Relaxed structures from a DFT study of interstitial W in HfZrO4 (Cmmm)

They can include metastable forms and reference structures, such as a clean host or a free molecule. Learned potentials proposed many of the starting structures, and made any amorphous part.

A periodic cell (Hf12O48WZr12, charge +2), relaxed in DD-RSH-CAM with forces of up to 0.13 eV/Å left:
73
Lattice="6.855 -6.8707 0 -6.855 -6.8707 0 0 0 -9.7154" pbc="T T T"
Hf -3.41 -10.299 -9.7
Hf 3.421 -10.301 -9.694
O -4.746 -6.885 -9.693
Hf 0.027 -6.884 -9.695
O 1.336 -3.432 -9.693
Hf 0 -0.015 -9.697
O -0.023 -12.42 -8.097
Zr 0.007 -10.312 -8.097
O -3.414 -8.976 -8.097
O 3.4 -8.977 -8.096
O 0.047 -8.208 -8.097
Zr -3.381 -6.892 -8.098
Zr 3.442 -6.873 -8.096
O -0.02 -5.574 -8.097
O 3.469 -4.765 -8.097
O -3.388 -4.742 -8.097
Zr -0.027 -3.423 -8.095
O 0.006 -1.34 -8.097
Hf -3.409 -10.3 -6.494
O -1.306 -10.254 -6.47
O 1.338 -10.316 -6.47
Hf 3.421 -10.302 -6.5
O -2.066 -6.976 -6.458
O -4.746 -6.884 -6.502
Hf 0.026 -6.885 -6.499
O 2.108 -6.871 -6.471
O 4.754 -6.93 -6.47
O 1.337 -3.431 -6.5
O -1.342 -3.34 -6.456
Hf 0.001 -0.015 -6.495
O -0.049 -5.481 -4.968
O -3.359 -4.835 -4.968
O -0.059 -12.435 -4.892
Zr 0.004 -10.377 -4.867
Zr -3.462 -6.949 -4.888
Zr 3.44 -6.81 -4.865
O 3.506 -4.751 -4.893
Zr 0.053 -3.368 -4.885
O -3.446 -9.003 -4.836
O 0.038 -1.313 -4.837
O 3.214 -9.026 -4.663
O 0.234 -8.161 -4.662
Hf -0.005 -13.708 -3.239
O 1.371 -10.69 -3.239
O -1.297 -10.281 -3.239
W 1.726 -8.592 -3.239
O 4.744 -6.905 -3.239
O -4.755 -6.82 -3.239
O -2.121 -6.772 -3.239
Hf -0.104 -6.503 -3.238
O 2.077 -6.493 -3.239
Hf -3.305 -3.813 -3.239
O -1.289 -3.544 -3.239
O 1.349 -3.494 -3.239
Hf 3.452 -3.48 -3.239
O 3.213 -9.026 -1.814
O 0.235 -8.163 -1.817
O -0.059 -12.435 -1.586
Zr 0.004 -10.377 -1.611
O -3.446 -9.003 -1.642
Zr -3.462 -6.948 -1.59
Zr 3.441 -6.809 -1.613
O 3.507 -4.751 -1.585
Zr 0.053 -3.368 -1.594
O 0.038 -1.312 -1.641
O -0.05 -5.481 -1.51
O -3.359 -4.835 -1.51
O -1.307 -10.255 -0.008
O 1.339 -10.315 -0.008
O -2.065 -6.976 -0.02
O 2.108 -6.87 -0.007
O 4.753 -6.931 -0.007
O -1.341 -3.34 -0.021

A periodic cell (Hf12O48WZr12, charge +2, net moment 2 μB), relaxed in DD-RSH-CAM with forces of up to 0.17 eV/Å left:
73
Lattice="6.855 -6.8707 0 -6.855 -6.8707 0 0 0 -9.7154" pbc="T T T"
Hf -3.437 -10.29 -9.695
O -1.327 -10.277 -9.705
Hf 3.406 -10.29 -9.706
O -4.732 -6.879 -9.693
Hf 0.04 -6.896 -9.705
O 4.773 -6.91 -9.707
O 1.325 -3.437 -9.693
Hf 0.027 -0.027 -9.696
O 0.005 -12.428 -8.097
Zr 0.026 -10.318 -8.095
O -3.424 -8.97 -8.097
O 3.386 -8.969 -8.096
O 0.061 -8.217 -8.097
Zr -3.36 -6.878 -8.097
Zr 3.421 -6.868 -8.098
O 0.001 -5.579 -8.097
O 3.442 -4.759 -8.096
O -3.41 -4.736 -8.096
Zr -0.047 -3.437 -8.097
O 0.017 -1.345 -8.096
Hf -3.435 -10.289 -6.499
O -1.327 -10.277 -6.487
O 1.318 -10.323 -6.453
Hf 3.407 -10.29 -6.487
O -2.056 -6.958 -6.46
Hf -6.827 -6.896 -6.497
O -4.733 -6.879 -6.501
Hf 0.041 -6.896 -6.489
O 2.13 -6.864 -6.454
O 4.774 -6.909 -6.488
O -1.351 -3.356 -6.46
O 1.325 -3.436 -6.501
O -0.04 -5.498 -4.951
O -0.05 -12.443 -4.886
Zr -0.07 -10.395 -4.883
Zr -3.443 -6.927 -4.885
Zr 3.519 -6.79 -4.885
O -3.367 -4.817 -4.95
O 3.496 -4.742 -4.886
Zr 0.035 -3.388 -4.885
O -3.444 -8.993 -4.844
O 0.035 -1.322 -4.844
O 3.257 -8.991 -4.71
O 0.19 -8.193 -4.711
O 1.346 -10.638 -3.238
O -1.33 -10.294 -3.239
W 1.724 -8.592 -3.239
Hf -6.83 -6.867 -3.239
O 4.777 -6.891 -3.239
O -4.747 -6.841 -3.24
O -2.117 -6.8 -3.239
Hf -0.099 -6.574 -3.24
O 2.101 -6.545 -3.24
Hf -3.309 -3.742 -3.238
O -1.29 -3.515 -3.238
O 1.338 -3.474 -3.238
Hf 3.421 -3.448 -3.239
O 3.258 -8.993 -1.767
O 0.191 -8.195 -1.768
O -0.049 -12.443 -1.592
Zr -0.073 -10.397 -1.593
O -3.443 -8.993 -1.633
Zr -3.443 -6.928 -1.594
Zr 3.516 -6.792 -1.594
O 3.497 -4.742 -1.592
Zr 0.034 -3.388 -1.592
O 0.035 -1.323 -1.634
O -0.041 -5.499 -1.528
O -3.368 -4.818 -1.527
O 1.317 -10.322 -0.024
O -2.057 -6.959 -0.018
O 2.129 -6.864 -0.025
O -1.353 -3.357 -0.018

A periodic cell (Hf12O48WZr12, charge +3, net moment 3 μB), relaxed in DD-RSH-CAM with forces of up to 0.14 eV/Å left:
73
Lattice="6.855 -6.8707 0 -6.855 -6.8707 0 0 0 -9.7154" pbc="T T T"
O -2.136 -6.806 -9.694
Hf -0.113 -6.771 -9.69
Hf -3.346 -3.549 -9.691
O -1.323 -3.514 -9.694
Hf 3.349 -3.399 -9.685
Hf 0.047 -0.051 -9.685
O -1.399 -10.349 -9.625
O 4.794 -6.843 -9.625
O 0.072 -12.383 -8.136
Zr 0.024 -10.269 -8.099
O -3.45 -9.002 -8.078
O 3.412 -9.016 -8.14
O -0.016 -8.175 -8.14
Zr -3.477 -6.906 -8.077
Zr 3.373 -6.922 -8.098
O 0.037 -5.538 -8.095
O -3.497 -4.783 -8.096
O 3.326 -4.808 -8.136
Zr 0.018 -3.414 -8.077
O -0.01 -1.318 -8.078
Hf -0.035 -13.677 -6.49
O -1.302 -10.323 -6.49
O 1.324 -10.253 -6.489
Hf 3.424 -10.295 -6.489
O -4.794 -6.88 -6.489
O -2.122 -6.871 -6.49
Hf -0.028 -6.896 -6.489
O 2.072 -6.938 -6.49
O 4.698 -6.868 -6.489
Hf 3.43 -3.514 -6.489
O -1.337 -3.449 -6.489
O 1.334 -3.44 -6.49
Zr 0.023 -10.269 -4.88
O -3.449 -9.002 -4.901
Zr -3.477 -6.906 -4.903
Zr 3.372 -6.921 -4.88
O 0.038 -5.537 -4.883
O -3.496 -4.783 -4.884
Zr 0.017 -3.414 -4.902
O -0.009 -1.318 -4.901
O 0.07 -12.383 -4.843
O 3.412 -9.016 -4.839
O -0.016 -8.175 -4.839
O 3.324 -4.808 -4.843
O -1.399 -10.348 -3.353
O 4.794 -6.842 -3.354
O -2.136 -6.806 -3.285
Hf -0.113 -6.771 -3.288
Hf -3.347 -3.549 -3.289
O -1.323 -3.514 -3.285
Hf 3.349 -3.399 -3.294
Hf 0.046 -0.051 -3.294
O -4.76 -6.915 -3.231
O 1.301 -3.405 -3.23
O 1.293 -10.11 -3.048
O 2.103 -7.081 -3.048
O -0.164 -12.474 -1.632
Zr -0.41 -10.496 -1.632
O -3.381 -8.988 -1.632
O 3.682 -8.985 -1.632
W 1.698 -8.595 -1.631
O -0.286 -8.206 -1.631
Zr -3.424 -6.902 -1.631
Zr 3.806 -6.695 -1.632
O -0.011 -5.533 -1.632
O -3.448 -4.787 -1.632
O 3.559 -4.717 -1.632
Zr -0.036 -3.418 -1.632
O -0.078 -1.332 -1.632
O 1.292 -10.11 -0.215
O 2.103 -7.081 -0.215
O -4.76 -6.915 -0.033
O 1.301 -3.405 -0.033

A periodic cell (Hf12O48WZr12, charge +3, net moment 3 μB), relaxed in HSE06 with forces of up to 0.11 eV/Å left:
73
Lattice="6.855 -6.8707 0 -6.855 -6.8707 0 0 0 -9.7154" pbc="T T T"
O -2.128 -6.805 -9.691
Hf -0.104 -6.772 -9.69
Hf -3.356 -3.548 -9.69
O -1.332 -3.516 -9.691
Hf 3.344 -3.389 -9.683
Hf 0.052 -0.06 -9.683
O -1.408 -10.351 -9.614
O 4.804 -6.841 -9.615
O 0.075 -12.384 -8.139
Zr 0.028 -10.274 -8.099
O -3.448 -8.997 -8.072
O 3.406 -9.009 -8.141
O -0.01 -8.182 -8.141
Zr -3.474 -6.903 -8.076
Zr 3.369 -6.917 -8.098
O 0.045 -5.537 -8.091
O -3.505 -4.783 -8.092
O 3.323 -4.807 -8.139
Zr 0.015 -3.417 -8.077
O -0.012 -1.323 -8.073
Hf -0.036 -13.674 -6.49
O -1.305 -10.325 -6.49
O 1.331 -10.253 -6.489
Hf 3.427 -10.292 -6.489
O -4.799 -6.879 -6.489
O -2.116 -6.867 -6.489
Hf -0.031 -6.898 -6.489
O 2.064 -6.937 -6.49
O 4.7 -6.866 -6.489
O -1.343 -3.453 -6.489
Hf 3.431 -3.517 -6.489
O 1.34 -3.441 -6.489
Zr 0.027 -10.273 -4.88
O -3.447 -8.997 -4.906
Zr -3.474 -6.903 -4.902
Zr 3.368 -6.917 -4.88
O 0.046 -5.537 -4.887
O -3.504 -4.783 -4.888
Zr 0.015 -3.417 -4.902
O -0.011 -1.323 -4.907
O 0.073 -12.384 -4.84
O 3.406 -9.009 -4.838
O -0.01 -8.182 -4.838
O 3.321 -4.807 -4.84
O -1.408 -10.35 -3.364
O 4.804 -6.84 -3.365
O -2.127 -6.805 -3.288
Hf -0.104 -6.772 -3.289
Hf -3.356 -3.548 -3.289
O -1.332 -3.515 -3.288
Hf 3.343 -3.389 -3.296
Hf 0.052 -0.06 -3.296
O -4.758 -6.912 -3.229
O 1.299 -3.408 -3.228
O 1.289 -10.116 -3.047
O 2.107 -7.075 -3.047
O -0.152 -12.479 -1.632
Zr -0.424 -10.499 -1.632
O -3.384 -8.981 -1.632
O 3.695 -8.979 -1.632
W 1.698 -8.595 -1.632
O -0.299 -8.212 -1.631
Zr -3.416 -6.896 -1.632
Zr 3.82 -6.691 -1.632
O 0.003 -5.537 -1.632
O -3.462 -4.783 -1.632
O 3.548 -4.712 -1.632
Zr -0.043 -3.424 -1.632
O -0.076 -1.339 -1.632
O 1.289 -10.115 -0.217
O 2.107 -7.074 -0.216
O -4.758 -6.912 -0.035
O 1.299 -3.408 -0.035

A periodic cell (Hf12O48WZr12, charge +5, atomic moments summing to 0.9 μB), relaxed in r2SCAN:
73
Lattice="6.855 -6.8707 0 -6.855 -6.8707 0 0 0 -9.7154" pbc="T T T"
O -1.387 -10.275 -9.703
O 1.326 -10.287 -9.703
Hf 3.397 -10.276 -9.703
O 4.766 -6.97 -9.703
O -4.786 -6.876 -9.702
O -2.073 -6.888 -9.703
O 2.116 -6.856 -9.703
Hf -0.019 -6.742 -9.703
Hf 3.414 -3.55 -9.703
O 1.28 -3.436 -9.703
O -1.37 -3.321 -9.703
Hf -0.002 -0.015 -9.703
O -0.091 -12.363 -8.134
Zr -0.047 -10.223 -8.124
O -3.46 -9.024 -8.132
O 0.001 -8.139 -8.132
Zr -3.412 -6.94 -8.124
Zr 3.436 -6.939 -8.118
O -3.369 -4.8 -8.134
Zr -0.041 -3.354 -8.118
O 3.399 -9.036 -8.021
O -0.11 -5.471 -8.037
O 3.505 -4.822 -8.038
O -0.004 -1.257 -8.022
O 2.029 -6.844 -6.562
O 1.367 -3.448 -6.562
Hf 0.123 -13.523 -6.543
O 1.296 -10.396 -6.486
Hf -3.381 -10.258 -6.517
O -1.353 -10.23 -6.457
O -2.106 -6.932 -6.457
Hf -0.078 -6.905 -6.517
O -4.755 -6.768 -6.486
Hf -3.582 -3.641 -6.543
O 4.797 -7.169 -6.225
O -1.402 -3.123 -6.224
O -0.071 -12.375 -4.846
Zr -0.04 -10.246 -4.845
O -3.532 -8.995 -4.846
O 3.252 -9.021 -4.845
W 5.125 -8.582 -4.845
O 0.074 -8.168 -4.845
Zr -3.418 -6.918 -4.845
Zr 3.004 -6.663 -4.846
O 0.087 -5.579 -4.845
O -3.388 -4.788 -4.845
O 3.31 -4.714 -4.845
Zr 0.391 -3.629 -4.845
O 0.143 -1.272 -4.846
O 4.797 -7.169 -3.466
O -1.402 -3.124 -3.465
O 1.295 -10.396 -3.205
Hf -3.381 -10.258 -3.174
O -1.353 -10.23 -3.233
O -2.106 -6.932 -3.233
Hf -0.078 -6.905 -3.174
O -4.755 -6.768 -3.205
Hf 0.123 -13.522 -3.148
O 2.029 -6.843 -3.129
Hf -3.582 -3.641 -3.147
O 1.367 -3.447 -3.129
O 3.399 -9.035 -1.669
O -0.108 -5.471 -1.653
O 3.505 -4.821 -1.653
O -0.003 -1.256 -1.669
O -0.091 -12.363 -1.557
Zr -0.047 -10.223 -1.566
O -3.461 -9.024 -1.559
O 0 -8.139 -1.559
Zr -3.413 -6.94 -1.566
Zr 3.436 -6.938 -1.573
O -3.37 -4.8 -1.556
Zr -0.039 -3.353 -1.573
